Computed values

- triclinic Au$_2$Al$_2$SeS$_3$ (space group P1): DFT-PBEsol average volume per atom 19.3 Å^3/atom
- Sc3Au2Pt (space group P4/mmm): SevenNet-0 (machine-learned potential) average volume per atom 19.4 Å^3/atom
- orthorhombic indium aluminum arsenide In$_3$AlAs$_4$ (space group Amm2): AM05 average volume per atom 26.9 Å^3/atom
- tetragonal barium ruthenium rhodium phosphide BaRuRhP$_2$ (space group I$\bar{4}$m2): DFT-PBEsol average volume per atom 19.3 Å^3/atom
- triclinic Hg$_4$C$_4$PN$_7$ (space group P1): r2SCAN+rVV10 average volume per atom 16.4 Å^3/atom
- ZrS2 (space group R-3m), +1% biaxial strain in the (0001) plane: MACE-MPA-0+D3(BJ) (machine-learned potential) average volume per atom 22.7 Å^3/atom
- lithium niobate-type MgTiO$_3$: PET-OMAD-S (machine-learned potential) average volume per atom 10.1 Å^3/atom [observed: MgTiO3 (R-3): volume = 10.25 Å³/atom (diffraction)]
- SrCaTi2O6 (space group R3): MS-B86bl average volume per atom 13.0 Å^3/atom
- BeZnSeTe (space group Pmm2), +1.5% uniaxial strain along [001]: DFT-PBEsol average volume per atom 22.3 Å^3/atom
- rhombohedral KNbO$_3$ (space group R3m): optB86b-vdW average volume per atom 13.3 Å^3/atom [observed: KNbO3 (P4mm): volume = 12.98 Å³/atom (diffraction)]
- cubic Hf-Nb-Cr compound HfNbCr$_4$ (space group F$\bar{4}$3m), (110) plane strained biaxially by +3%: DFT (r2SCAN) average volume per atom 14.6 Å^3/atom
- trigonal TlSiS$_3$ (space group P$\bar{3}$1m): rVV10 average volume per atom 23.5 Å^3/atom
- monoclinic mercury magnesium zinc sulfide Hg$_2$Mg$_3$ZnS$_6$ (space group Cm): MACE-MPA-0 (machine-learned potential) average volume per atom 23.9 Å^3/atom
- trigonal Ni-In compound Ni$_2$In$_3$ (space group P$\bar{3}$m1), (11$\bar{2}$0) plane strained biaxially by +2%: DFT-PBEsol average volume per atom 17.7 Å^3/atom [observed: unstrained Ni2In3 (P-3m1): volume = 17.65 Å³/atom (diffraction)]
- tetragonal K$_2$Na$_2$OSe (space group P4mm), (100) plane strained biaxially by +1.6%: vdW-DF-cx average volume per atom 23.3 Å^3/atom
- TiAg2In (space group Fm-3m): SCAN average volume per atom 17.7 Å^3/atom
- orthorhombic Ba-Zn compound BaZn (space group Cmcm): hybrid DFT (HSE06) average volume per atom 36.7 Å^3/atom
- Pb2Cd2S3Te (space group Pm): DFT-PBEsol average volume per atom 29.3 Å^3/atom
- tetragonal K$_2$CdGeO$_4$ (space group I$\bar{4}$): vdW-DF-C09 average volume per atom 16.3 Å^3/atom
- Ba6ZrSe5O3 (space group Fmm2): MACE-MPA-0 (machine-learned potential) average volume per atom 31.0 Å^3/atom
- orthorhombic sodium potassium bromide NaK$_3$Br$_4$ (space group Cmmm): DFT (LDA) average volume per atom 30.8 Å^3/atom
- rhombohedral magnesium aluminum gallium oxide Mg$_2$Al$_3$GaO$_8$ (space group R$\bar{3}$m): DFT (r2SCAN) average volume per atom 9.7 Å^3/atom
- tetragonal AgCuCdSnSe$_4$ (space group I$\bar{4}$): r2SCAN+rVV10 average volume per atom 25.8 Å^3/atom
- cubic Ti-Ga compound Ti$_3$Ga (space group Pm$\bar{3}$n): DFT (r2SCAN) average volume per atom 16.2 Å^3/atom [observed: Ti3Ga (P63/mmc): volume = 16.54 Å³/atom (diffraction)]